Calculated properties

* SrZn2Si2 (space group Imm2): PBE mean atomic volume 19.6 Å3/atom
* CO2 (space group C2): CHGNet 0.3.0 (machine-learned potential) mean atomic volume 9.5 Å3/atom; vs lab value: CO2 (Pa-3): volume 14.82 Å³/atom (150 K, diffraction)
* CoNi3Al4 (space group P4/mmm), -0.75% biaxial strain in the (001) plane: PET-OMat-S (machine-learned potential) mean atomic volume 11.9 Å3/atom
* HfSSe (space group P3m1), +2% [11-20] uniaxial strain: PET-OMAD-S+D3(BJ) (machine-learned potential) mean atomic volume 21.6 Å3/atom